Computed values

compound	space group	system	theory	remark	result	measured
Cs3MoO3F3	#146	P_O, 1 in 9	r²SCAN	-	net spin magnetic moment per cell 1 μB; largest atomic spin magnetic moment 0.508 μB	-
YbFe4Ge2	#136	-	PET-OMat-S (machine-learned potential)	-	volume per atom 14 Å3/atom	volume = 14.47 Å³/atom (diffraction)
(001) Nb2W2Mo3 surface	#12	21.1 Å film	PBEsol	-	surface formation energy 3.6 J/m²	-
CuZnBi	#216	-	PBEsol	-	bulk modulus B 78 GPa	-
Mg3Se2Te	Cc	-	HSE06	-	computed minimum direct band gap 3.209 eV	-
PtNi3Si4	#11	-	LDA	-	DOS near EF (about ±0.4 eV) 0.290 states/eV per atom	-
GdInS2	#166	-	PBEsol	-	magnetic moment per atom 1.7 μ_B/atom	-
Ti6CN2O3	#2	V_N[0], 36-atom cell	LDA	-	DOS near EF (about ±0.4 eV) 0.495 states/eV per atom	-
BaSrMg2In6	C222	-	r²SCAN	-	ΔHf -0.5 eV/atom	-
(11-20) AgCu3Ni2Sn2 surface	#166	4.3 Å film	HSE06	doubtful	DOS near EF (about ±0.2 eV) 0.298 states/eV per atom	-
In2Al4N3P3	#156	V_N[0] (site 2 of 3), 48-atom cell, from the pure elements	r²SCAN+D3(BJ)-ATM	-	formation energy 2.7 eV	-
MgTe	-	(010) thin film, about 14 Å thick, with S for the outermost Te	PBEsol	-	EA 3.6 eV	-
orthorhombic BiF3	-	-	AM05	-	computed bandgap energy 4.5 eV	-
IrNiSe4	#12	nanosheet, 1 layer	r²SCAN+rVV10	-	ΔHf -0.2 eV/atom	-
TaFeGe	P63mc	(11-20) surface, 4.1 Å film	PBEsol	-	DOS near EF (about ±0.2 eV) 0.848 states/eV per atom; spin polarisation near the Fermi level -26.78 %; largest atomic spin magnetic moment 0.968 μB	-
(010) CuMnBiSe3 surface	#11	7.8 Å film	HSE06	not the ground state	EA 4.0 eV	-